Formula & Space group & Case & Method & Result & measured \\
\hline
RbLi2VO4 & I-42m & - & DFT-r2SCAN & crystallographic density Dx 3.328 g/cm^3; ⟨dNN⟩ 1.942 Å; unit cell dimension a 5.416 Å; length of lattice vector c 7.292 Å; mean distance between the rubidium site and the 4 closest atoms 2.668 Å & - \\
Nb3V3Ir2 & R32 & - & DFT-r2SCAN & crystallographic density Dx 11.06 g/cm^3; ⟨dNN⟩ 2.546 Å; unit cell dimension a 7.020 Å; length of lattice vector c 8.614 Å; average distance from Nb to its 14 nearest neighbors 2.892 Å; average distance from V to its 14 nearest neighbors 2.880 Å & - \\
KTl2AlF6 & Fm-3m & - & DFT-HSE06 & crystallographic density Dx 5.814 g/cm^3; ⟨dNN⟩ 2.154 Å; unit cell dimension a 8.762 Å; mean distance between the potassium site and the 6 closest atoms 2.562 Å & - \\
Sc2Ni2Sn & Cmmm & - & DFT-r2SCAN & crystallographic density Dx 6.247 g/cm^3; ⟨dNN⟩ 2.563 Å; unit cell dimension a 3.906 Å; unit cell dimension b 13.37 Å; length of lattice vector c 3.320 Å; mean distance between the scandium site and the 6 closest atoms 2.694 Å & - \\
BaZn3 & P4/mmm & - & DFT-PBEsol & crystallographic density Dx 6.424 g/cm^3; ⟨dNN⟩ 2.847 Å; unit cell dimension a 3.408 Å; length of lattice vector c 7.423 Å; avg. 1NN shell distance (Zn site) 3.047 Å & - \\
Ti3N4 & C2/m & - & DFT-r2SCAN & crystallographic density Dx 4.439 g/cm^3; ⟨dNN⟩ 2.006 Å; unit cell dimension a 9.861 Å; unit cell dimension b 2.977 Å; length of lattice vector c 5.244 Å; β (conventional cell) 104.1 degrees & - \\
LuScSe2 & R3m & - & DFT-r2SCAN & crystallographic density Dx 7.337 g/cm^3; ⟨dNN⟩ 2.728 Å; unit cell dimension a 3.805 Å; length of lattice vector c 20.47 Å; mean distance between the lutetium site and the 6 closest atoms 2.837 Å & - \\
CsK3NaH5 & Cm & - & DFT-r2SCAN & crystallographic density Dx 2.004 g/cm^3; ⟨dNN⟩ 2.654 Å; unit cell dimension a 13.32 Å; unit cell dimension b 3.913 Å; length of lattice vector c 10.01 Å; β (conventional cell) 118.0 degrees & - \\
Sc2TiPtN & P4/mmm & - & DFT-r2SCAN & crystallographic density Dx 7.468 g/cm^3; ⟨dNN⟩ 2.273 Å; unit cell dimension a 4.387 Å; length of lattice vector c 4.007 Å; mean distance between the platinum site and the 12 closest atoms 3.015 Å & - \\
FeSi-type RuSi & P213 & -3% uniaxial strain along [001] & DFT-HSE06 & crystallographic density Dx 8.428 g/cm^3; ⟨dNN⟩ 2.359 Å; minimum first-shell distance around Ru 2.359 Å; longest Ru–neighbour distance in the first coordination sphere 2.874 Å; mean lateral strain ε_lat 1.062 % & unstrained RuSi (FeSi type, P213): density = 8.25 g/cm³ \\
LaLuAg2Cu2Zn6 & Imm2 & - & DFT-r2SCAN & crystallographic density Dx 8.428 g/cm^3; ⟨dNN⟩ 2.643 Å; unit cell dimension a 5.225 Å; unit cell dimension b 8.611 Å; length of lattice vector c 9.188 Å; average distance from La to its 18 nearest neighbors 3.302 Å & - \\
In2AlBSb4 & P-42m & - & DFT-r2SCAN & crystallographic density Dx 5.417 g/cm^3; ⟨dNN⟩ 2.521 Å; unit cell dimension a 6.109 Å; length of lattice vector c 6.197 Å; average distance from In to its 4 nearest neighbors 2.803 Å & - \\
V3W2 & I4/mmm & - & DFT-r2SCAN & crystallographic density Dx 12.17 g/cm^3; ⟨dNN⟩ 2.637 Å; unit cell dimension a 3.059 Å; length of lattice vector c 15.18 Å; avg. 1NN shell distance (V site) 2.776 Å & - \\
Nb3Ru & Pm-3n & - & DFT-r2SCAN & crystallographic density Dx 9.281 g/cm^3; ⟨dNN⟩ 2.647 Å; unit cell dimension a 5.141 Å; mean distance between the ruthenium site and the 12 closest atoms 2.874 Å & - \\
Rb2LiIrI2Br4 & C2/m & - & DFT-r2SCAN & crystallographic density Dx 4.667 g/cm^3; ⟨dNN⟩ 2.765 Å; unit cell dimension a 13.25 Å; unit cell dimension b 7.622 Å; length of lattice vector c 6.756 Å; β (conventional cell) 100.2 degrees & - \\
Zr2ZnAl3 & R-3m & - & DFT-r2SCAN & crystallographic density Dx 5.269 g/cm^3; ⟨dNN⟩ 2.772 Å; unit cell dimension a 5.305 Å; length of lattice vector c 12.75 Å; mean distance between the zirconium site and the 16 closest atoms 3.126 Å & - \\
NaLiLaScTe4 & P2/m & - & DFT-r2SCAN & crystallographic density Dx 4.944 g/cm^3; ⟨dNN⟩ 3.051 Å; unit cell dimension a 7.647 Å; unit cell dimension b 4.397 Å; length of lattice vector c 7.660 Å; β (conventional cell) 109.2 degrees & - \\
Mg2BeZnSe4 & I-42m & - & DFT-HSE06 & crystallographic density Dx 3.964 g/cm^3; ⟨dNN⟩ 2.366 Å; unit cell dimension a 5.653 Å; length of lattice vector c 11.51 Å; mean distance between the beryllium site and the 4 closest atoms 2.265 Å & - \\
Zr3BN & R32 & - & DFT-r2SCAN & crystallographic density Dx 6.397 g/cm^3; ⟨dNN⟩ 2.257 Å; unit cell dimension a 5.840 Å; length of lattice vector c 15.74 Å; mean distance between the boron site and the 6 closest atoms 2.370 Å & - \\
Sc5InN6 & P-3m1 & - & DFT-r2SCAN & crystallographic density Dx 5.022 g/cm^3; ⟨dNN⟩ 2.260 Å; unit cell dimension a 3.214 Å; length of lattice vector c 15.65 Å; mean distance between the indium site and the 6 closest atoms 2.309 Å & - \\
Sr2MnO2Cl2 & I4/mmm & - & DFT-r2SCAN & crystallographic density Dx 4.238 g/cm^3; ⟨dNN⟩ 2.433 Å; unit cell dimension a 4.153 Å; length of lattice vector c 15.13 Å; mean distance between the manganese site and the 4 closest atoms 2.076 Å & a = 4.097, c = 14.994 Å (295 K, synchrotron powder XRD) \\
Pd2In & Fd-3m & - & DFT-r2SCAN & crystallographic density Dx 10.26 g/cm^3; ⟨dNN⟩ 2.809 Å; unit cell dimension a 7.514 Å; mean distance between the palladium site and the 6 closest atoms 2.657 Å & - \\
Ta3Rh5 & Amm2 & - & DFT-r2SCAN & crystallographic density Dx 14.51 g/cm^3; ⟨dNN⟩ 2.687 Å; unit cell dimension a 4.493 Å; unit cell dimension b 5.607 Å; length of lattice vector c 9.605 Å; mean distance between the tantalum site and the 12 closest atoms 2.788 Å & - \\
Zn2Ag2Al & I4/mmm & - & DFT-r2SCAN & crystallographic density Dx 7.833 g/cm^3; ⟨dNN⟩ 2.780 Å; unit cell dimension a 2.817 Å; length of lattice vector c 19.96 Å; mean distance between the zinc site and the 13 closest atoms 2.875 Å & - \\
Sn2HgO2Cl2 & C2/m & - & DFT-r2SCAN & crystallographic density Dx 5.711 g/cm^3; ⟨dNN⟩ 2.358 Å; unit cell dimension a 11.95 Å; unit cell dimension b 3.793 Å; length of lattice vector c 8.491 Å; β (conventional cell) 125.2 degrees & - \\
LaCu2Si & R-3m & - & DFT-r2SCAN & crystallographic density Dx 6.590 g/cm^3; ⟨dNN⟩ 2.570 Å; unit cell dimension a 4.091 Å; length of lattice vector c 15.34 Å; mean distance between the copper site and the 6 closest atoms 2.483 Å & - \\
TaNbNi4Al6 & I4/mmm & - & DFT-r2SCAN & crystallographic density Dx 6.971 g/cm^3; ⟨dNN⟩ 2.532 Å; unit cell dimension a 4.040 Å; length of lattice vector c 19.57 Å; mean distance between the nickel site and the 8 closest atoms 2.475 Å & - \\
Hf3GeO8 & Immm & - & DFT-r2SCAN & crystallographic density Dx 8.673 g/cm^3; ⟨dNN⟩ 1.974 Å; unit cell dimension a 6.288 Å; unit cell dimension b 6.695 Å; length of lattice vector c 6.695 Å; mean distance between the germanium site and the 6 closest atoms 1.933 Å & - \\
MgCd3S4 & I-42m & - & DFT-HSE06 & crystallographic density Dx 4.109 g/cm^3; ⟨dNN⟩ 2.489 Å; unit cell dimension a 5.829 Å; length of lattice vector c 11.65 Å; average distance from S to its 4 nearest neighbors 2.524 Å & - \\
Ti4MoS5Se5 & P3m1 & - & r2SCAN+rVV10 & crystallographic density Dx 4.604 g/cm^3; ⟨dNN⟩ 2.468 Å; unit cell dimension a 3.433 Å; length of lattice vector c 29.78 Å; mean distance between the molybdenum site and the 6 closest atoms 2.504 Å & - \\
Sc3N & R-3c & - & DFT-r2SCAN & crystallographic density Dx 3.412 g/cm^3; ⟨dNN⟩ 2.246 Å; unit cell dimension a 5.658 Å; length of lattice vector c 15.68 Å; mean distance between the nitrogen site and the 6 closest atoms 2.246 Å & - \\
Ra2CdSeO6 & Fm-3m & - & DFT-r2SCAN & crystallographic density Dx 8.591 g/cm^3; ⟨dNN⟩ 2.106 Å; unit cell dimension a 8.299 Å; mean distance between the cadmium site and the 6 closest atoms 2.313 Å & - \\